Calculated properties

Pb2ZrTaO6 [P4/mmm], -2.25% biaxial strain in the (001) plane, other dimensions held
functional: r²SCAN
average nearest-neighbor distance: 2.166 Å
shortest O nearest-neighbour distance: 1.961 Å
maximum distance from O to its first-shell neighbors: 2.062 Å

Al2NP [#156], (0001) in-plane biaxial strain of +1.5%
functional: PBEsol
atomic volume: 15.3 Å3/atom

MgSnP2 [#46]
functional: PBE
atomic volume: 22.0 Å3/atom

lithium copper vanadate [#74]
functional: PBE+U
largest local magnetic moment (spin contribution): 0.580 μ_B
experimental value: ordered moment 0.31 μB (orthorhombically distorted inverse spinel, single crystal, for Cu, elastic neutron diffraction)

Co3NiSi4 [#146], (0001) in-plane biaxial strain of -1%
functional: PET-OMAD-S (machine-learned potential)
elastic strain energy: 2.794 meV per atom
mean in-plane stress (negative in compression): -4.242 GPa

W2Mo2S3Se5 [#156], (0001) in-plane biaxial strain of -1%
functional: LDA
directionally averaged hole effective mass (harmonic mean): 0.973 mₑ

SnWO5 [#31], +3% strain along the [100] axis, no transverse cell relaxation
functional: PBE
conduction-band effective mass: 0.67 mₑ

HfTiO4 [Pmn21], at 20 GPa
functional: PBE
conduction-band effective mass: 1.43 mₑ

LiNbS3 [#161], (0001) in-plane biaxial strain of -3%
functional: PET-MAD-S 1.6 (machine-learned potential)
atomic volume: 18.6 Å3/atom

GeSn2 [#164]
functional: PW91
calculated band gap E_g: 0.00 eV

SnGe2Se3 [#123]
functional: PBEsol
atomic volume: 23.2 Å3/atom

MnFe2Ni9 [#123]
functional: PBE
a: 3.556 Å
lattice parameter c: 10.65 Å
mass density: 8.569 g cm⁻³
average nearest-neighbor distance: 2.498 Å

TaMoS2Te2 [#187]
functional: optB86b-vdW
calculated band gap E_g: 0.00 eV

LaMnZn2 [P4/mmm], spins ferromagnetic
functional: PBEsol
density of states N(E) averaged over approximately E_F ± 0.4 eV: 0.778 states/eV per atom
degree of spin polarisation around E_F: -15.19 %
largest local magnetic moment (spin contribution): 3.328 μ_B

PtNiSi3 [#156]
functional: PBEsol
mass density: 7.886 g cm⁻³
average nearest-neighbor distance: 2.337 Å
a: 3.838 Å
lattice parameter c: 5.579 Å
average distance from the Si site to the atoms in its nearest-neighbour shell: 2.670 Å

CaAgZn [#12]
functional: PBEsol
a: 10.55 Å
b-axis length: 4.552 Å
lattice parameter c: 7.208 Å
mass density: 5.581 g cm⁻³
average nearest-neighbor distance: 2.779 Å
interaxial angle β in the conventional cell: 132.8 deg

ordered In0.5Sc0.5N [#156], ordered, space group P3m1, 12% unlike pairs
functional: PBEsol
remark: doubtful: it includes the strain energy of another functional's geometry
E_rel (reference: P3m1 ordering, 25% unlike pairs): -17.22 meV per atom

cubic caesium lead bromide, -0.8% [111] uniaxial strain
functional: PBEsol
calculated band gap E_g: 1.35 eV

w-aluminium nitride, +3.6% (0001) biaxial strain, out-of-plane dimension fixed
functional: PBEsol
min. optical phonon freq. at Γ (imag. as negative): 242.1 cm^-1
average high-frequency dielectric constant: 4.733
experimental value: unstrained AlN (P63mc): electronic permittivity 4.6

ZnIrP2 [#160]
functional: PET-OMat-S (machine-learned potential)
heat of formation: -0.15 eV atom⁻¹

CuAu-ordered Al0.5In0.5As [#115], +0.8% [110] uniaxial strain
functional: PBEsol+D3
conduction-band effective mass: 0.06 mₑ

In2GaN3 [#36], using the In2AlN3 cell parameters
functional: PBEsol
calculated E_g^dir: 0.417 eV

Hf2ZrS5Se [P3m1], -0.75% biaxial strain in the (0001) plane
functional: PBE+D3(BJ)
remark: doubtful: the gap is so narrow that the bands may be inverted
directionally averaged hole effective mass (harmonic mean): 0.299 mₑ

CsSn2Br5 [#140]
functional: PBE
atomic volume: 37.4 Å3/atom
experimental value: volume 34.36 Å³/atom (diffraction)